DFT results

InGa2P3 (P3m1, trigonal), -3.6% (11-20) biaxial strain, out-of-plane dimension fixed by DFT-PBE -> lowest ω_opt(Γ) (< 0 if imaginary) 49.30 cm⁻¹
W3MoS8 (Pmm2, orthorhombic) by GFN1-xTB (tight binding) -> V/N 17.2 Å3/atom
YCo5 (P6/mmm, hexagonal), (0001)-plane biaxial strain: +0.75% by DFT-PBEsol -> magnetic moment 1.19 μB/atom [measured: unstrained YCo5 (P6/mmm): saturation moment per atom = 1.383 μB (low-temperature magnetization)]
BaCaMn2O6 (P4/mmm, tetragonal) by DFT-PBE (remark: not the ground state) -> lowest ω_opt(Γ) (< 0 if imaginary) -253.3 cm⁻¹
CoCu5 (P-3m1, trigonal) by MACE-MPA-0 (machine-learned potential) -> E_f 0.05 eV per atom
Mn4SnN4 (P-43m, cubic) by DFT-PBEsol (remark: doubtful) -> electronic density of states near the Fermi level (within about 0.2 eV) 0.524 states/eV per atom, spin polarisation near the Fermi level 58.36 %, largest atomic spin magnetic moment 2.722 μB
alpha-Pb3V2O8 by BLYP -> calculated direct band gap 2.803 eV
4H-SiC (P63mc), +2.4% uniaxial strain along [1-100] by GFN1-xTB (tight binding) -> V/N 11.5 Å3/atom [measured: unstrained SiC (51-layer polytype, R3m): volume = 10.34 Å³/atom (diffraction)]
Hf2ZrTiN4 (Pmm2) by MACE-MPA-0 (machine-learned potential) -> E_f -1.77 eV per atom
IrCu3Al8 (C222, orthorhombic), (001)-plane biaxial strain: +1% by MACE-MPA-0 (machine-learned potential) -> ΔE vs. the undeformed cell 1.897 meV atom⁻¹, mean in-plane stress σ_∥ (positive = tensile) 1.960 GPa
W2MoReS8 (P3m1) by PBE+D3(BJ) -> calculated band gap E_g 0.00 eV
spinel ZnCr2S4 (Fd-3m, cubic), -0.5% strain applied along the [001] axis by WC -> magnetic moment 0.86 μB/atom [measured: unstrained ZnCr2S4 (Fd-3m): saturation moment per atom = 0.8571 μB (single crystal, in a saturating field, 1.5 K, pulsed-field magnetisation)]
HfSnCl8 (P2, monoclinic) by DFT (LDA) (remark: doubtful: it includes the strain energy of another functional's geometry) -> E_f -1.56 eV per atom
MoWSe4, 2D form by DFT-HSE06 (remark: doubtful: the k-points may have missed a band edge, or a crossing of bands) -> conduction band minimum below the vacuum level 5.17 eV
EuS (Fm-3m, cubic) by DFT-PBEsol -> V/N 23.3 Å3/atom [measured: volume = 26.58 Å³/atom (diffraction)]
LaAlO3 (Imma, orthorhombic), shear strain of +3.38% between the [100] and [010] directions by DFT-PBEsol -> ΔE vs. the undeformed cell 4.436 meV atom⁻¹, τ 4.404 GPa
MgZn2O3 (R3), +0.8% biaxial strain in the (0001) plane by DFT-PBEsol -> V/N 11.9 Å3/atom
WNbSi4 (Cmme, orthorhombic) by DFT-PBE -> V/N 14.3 Å3/atom
Zn2SSe (P3m1, trigonal) by HSE06@PBE -> calculated direct band gap 2.420 eV
Mg2ZnO3 (P-3m1, trigonal) by GW (G₀W₀@PBEsol) -> calculated direct band gap 5.313 eV
brannerite CdV2O6 by PET-OMat-S (machine-learned potential) -> V/N 12.5 Å3/atom [measured: volume = 12.01 Å³/atom (diffraction)]
defect chalcopyrite HgAl2S4, P = 2 GPa by DFT-PBE -> V/N 22.3 Å3/atom [measured: HgAl2S4 (I-4) at ambient pressure: volume = 22.07 Å³/atom (diffraction)]
ZB GaAs by RPBE -> V/N 24.7 Å3/atom [measured: volume = 22.59 Å³/atom (diffraction)]
V4FeS8 (F-43m) by WC -> electronic density of states near the Fermi level (within about 0.4 eV) 0.617 states/eV per atom, spin polarisation near the Fermi level -16.67 %, largest atomic spin magnetic moment 3.312 μB
NaBiNb2O6 (Fm-3m) by DFT-PBEsol -> V/N 12.7 Å3/atom
Fe3CoPdNi (Amm2, orthorhombic), +1.5% strain applied along the [001] axis by DFT-PBE -> magnetic moment 1.76 μB/atom
Mn2P (P-62m, hexagonal), FM spin arrangement by RPBE -> electronic density of states near the Fermi level (within about 0.2 eV) 0.897 states/eV per atom, spin polarisation near the Fermi level 56.25 %, largest atomic spin magnetic moment 2.837 μB [measured: Mn2P (P-62m): ordered moment = 0.84 μB (powder, for Mn, neutron diffraction)]
La2FeP2Se (P-6m2) by DFT (LDA) (remark: doubtful: it includes the strain energy of another functional's geometry) -> E_f -0.65 eV per atom
CrNiSb (P-62m, hexagonal), (0001)-plane biaxial strain: +1% by DFT-PBEsol (remark: doubtful) -> electronic density of states near the Fermi level (within about 0.2 eV) 0.411 states/eV per atom, spin polarisation near the Fermi level 4.81 %
Sn2S3Se (P21/m, monoclinic), (001)-plane biaxial strain: -1.5% by PBE0@PBE -> calculated band gap E_g 2.13 eV
tetragonal YOCl by GW (G₀W₀@PBEsol) -> calculated band gap E_g 6.69 eV
Sr2GaTaO6 (I4/m) by DFT-PBE -> ε_s 30.8 [measured: Sr(Ga0.5Ta0.5)O3 (alloy, cubic perovskite, Pm-3m): static permittivity = 27 (ceramic, at 1 MHz)]